Calculated properties

formula, space group, system, experiment, functional, theoretical electronic band gap [eV]
ordered Cd0.6Zn0.4Se0.6Te0.4, Cm, -, -, PBEsol+D3(BJ), 0.44
Cu2 Ge1 Se4 Zn1, C2, -, "Cu2 Ge1 Se4 Zn1 (I-4): band gap = 1.38 eV (powder, diffuse reflectance)", DFT-HSE06, 1.05
FeAs4, C2/m, -, -, HSE12s, 0.57
Ga3 Rh1 Sn2 Y3, -, "(10-10) film, with a thickness of about 12 Å, orientation given in the ordered crystal's own axes", -, optB86b-vdW, 0.00
MgRuGa, -, "(110) film, about 14 Å thick, with Sn for the outermost Ga", -, DFT-HSE06, 0.00
As2 Co1 Hf1 Y1, P63mc, "(10-10) surface, t_film = 10.4 Å", -, DFT-HSE06, 0.00
Cd1 Pb2 S1 Se2, I4mm, "(110) surface, t_film = 11.9 Å", -, mBEEF, 0.87
Ir3 Si2 Ta1, P4/mmm, -, -, rev-vdW-DF2, 0.00